Q: What does LDA give for Sn2GeSi5 in Cm?
A: The shear modulus (Hill average) is 49.88 GPa and the Young's modulus (Hill average) is 123.0 GPa.

Task: estimate the HSE06@PBE result for HgCd3S4 in P3m1.
Answer: calculated smallest direct gap 1.397 eV

Task: estimate the PBE+D3(BJ) result for Bi2Sb2SeTe5 in Cm.
Answer: lattice constant a 15.34 Å, lattice constant b 4.225 Å, lattice constant c 9.545 Å, density 7.417 g/cm³, mean distance to the nearest neighbour 2.902 Å and β of the conventional cell 93.73 °

Task: estimate the PET-MAD-S 1.6 (machine-learned potential) result for TiTaMo6 in P4/mmm.
Answer: volume 16 Å³/atom

Q: What does PBEsol give for Hf3LaSrLiO9 in P3m1?
A: The hole mass (harmonic mean over directions) is 1.562 m_e.

Q: What does WC give for MoW in Cmmm (-2.4% (001) biaxial strain)?
A: The density of states within about 0.2 eV of the Fermi level is 0.551 states/eV per atom, the energy relative to the unstrained cell is 29.86 meV/atom and the mean in-plane stress, positive in tension is -13.14 GPa.

Task: estimate the SevenNet-l3i5 (machine-learned potential) result for AlGa5N6 in Cm (-2.4% (001) biaxial strain).
Answer: energy relative to the unstrained cell 13.82 meV/atom and mean in-plane stress, positive in tension -8.237 GPa

Task: estimate the SevenNet-0 (machine-learned potential) result for CdHg4S5 in R3m (remark: without LO-TO splitting).
Answer: highest zone-center phonon 266 cm-1

Task: estimate the revPBE+D3(BJ) result for AlGa2As3 in Imm2.
Answer: volume 22 Å³/atom

In experiments on CO2 (Pa-3), the volume is 14.82 Å³/atom (150 K, diffraction).
Task: estimate the r2SCAN result for CO2 in P6_222.
Answer: volume 8 Å³/atom

Q: What does PBE+U give for Nb2CoSr3O9 in C2?
A: The lattice constant a is 9.934 Å, the lattice constant b is 5.725 Å, the lattice constant c is 7.050 Å and the β of the conventional cell is 90.00 °.

Task: estimate the PBEsol result for ZrHfSi2O8 in I-4m2 (+4.5% (001) biaxial strain) (remark: doubtful).
Answer: energy relative to the unstrained cell 45.22 meV/atom

Q: What does PBE give for hexagonal WC in P-6m2 (under biaxial strain of +1% in the (0001) plane, other dimensions fixed)?
A: The mean distance to the nearest neighbour is 2.222 Å, the shortest distance from W to its first shell of neighbours is 2.222 Å and the longest distance from W to its first shell of neighbours is 2.222 Å.

Task: estimate the PET-OMAD-S (machine-learned potential) result for β-Ge3N4 in P63/m (+1.5% uniaxial strain along [1-100]).
Answer: volume 12 Å³/atom

Task: estimate the PBE+D3(BJ) result for V2ZrSSe5 in P3m1.
Answer: volume 20 Å³/atom

Task: estimate the LDA result for Pb2SSe in P-1 (C2/m ordering).
Answer: volume 26 Å³/atom

Task: estimate the LDA result for Nb2TaHfN4 in Pmm2 (under biaxial strain of -1.5% in the (001) plane, other dimensions fixed) (remark: doubtful).
Answer: energy relative to the unstrained cell 12.93 meV/atom

Task: estimate the CHGNet 0.3.0+D3(BJ) (machine-learned potential) result for AlSc2N3 in Immm (-3% (001) biaxial strain).
Answer: lowest optical phonon at the zone centre (negative if imaginary) 209.8 cm⁻¹

Task: estimate the PBEsol result for Co4Mn4CN in P4/mmm (under 1.5 GPa).
Answer: largest spin moment on one atom 2.126 μB

Task: estimate the AM05 result for BaPbZr2O6 in Pmm2.
Answer: volume 15 Å³/atom

Task: estimate the PBEsol result for ScNO4 in I41/amd.
Answer: elastic Debye temperature 657.5 K

When AlAs (F-43m) is measured, the smallest direct gap is 3.13 eV (Gamma-Gamma).
Task: estimate the GW (G0W0@LDA) result for wurtzite AlAs in P63mc.
Answer: calculated smallest direct gap 2.319 eV

Q: What does SevenNet-0+D3(BJ) (machine-learned potential) give for HfGeSi2O8 in I-4m2?
A: The volume is 10 Å³/atom.

Q: What does PBEsol give for TaScB2 in Pmn2_1 (ε = +1.5% along [010], all other strain components zero)?
A: The mean distance to the nearest neighbour is 2.146 Å, the shortest distance from Ta to its first shell of neighbours is 2.393 Å and the longest distance from Ta to its first shell of neighbours is 2.622 Å.

Q: What does PBEsol give for L12 Pt3Pd?
A: The volume is 15 Å³/atom.

Task: estimate the PBEsol result for a 2D sheet of BiSbS3.
Answer: mean distance to the nearest neighbour 2.651 Å, height between the outermost atoms 6.535 Å, lattice constant a 3.916 Å, lattice constant b 6.865 Å and mean distance from the S site to its first shell of neighbours 2.804 Å

Q: What does PET-OMat-S (machine-learned potential) give for GaIn3P4 in P-43m?
A: The shear modulus (Hill average) is 33.33 GPa, the Young's modulus (Hill average) is 84.89 GPa, the elastic constant C11 is 91.68 GPa, the elastic constant C12 is 47.83 GPa, the elastic constant C44 is 44.14 GPa and the Poisson's ratio (Hill average) is 0.273.

Q: What does HSE06@PBE give for In2GaAl3P2N4 in P1 (+2.4% biaxial strain in the (001) plane)?
A: The calculated band gap is 2.0 eV.

Task: estimate the LDA result for AlGa3B2N6 in Amm2.
Answer: calculated band gap 1.8 eV

Q: What does HSE06@PBE give for Ag5FCl4 in I4/mmm?
A: The calculated band gap is 1.7 eV.

Task: estimate the HSE06@PBE result for K2CO3 in P6_3/mmc (under uniaxial strain of +1.5% in the [0001] direction).
Answer: calculated smallest direct gap 5.019 eV

Q: What does PBEsol give for KLi2AsO4 in I-42m?
A: The density is 3.224 g/cm³, the mean distance to the nearest neighbour is 1.908 Å, the lattice constant a is 5.292 Å, the lattice constant c is 7.058 Å and the mean distance from the Li site to its 4 nearest neighbours is 2.078 Å.